| Compound | Space group | Functional | Calculated band gap [eV] | measured |
|---|---|---|---|---|
| β-indium(II) selenide | - | DD-RSH-CAM with spin-orbit coupling | 1.51 | band gap = 1.34 eV (as the energy of the lowest free exciton, at 17 K, by optical absorption, on a single crystal) |
| Al<sub>2</sub>Zn<sub>3</sub>Sr<sub>3</sub> | No. 63 | r²SCAN | 0.00 | - |
| M-type LuTaO4 | C2/c | DD-RSH-CAM with spin-orbit coupling | 6.93 | - |
| TlTeI3 | P21/c | HSE | 1.80 | - |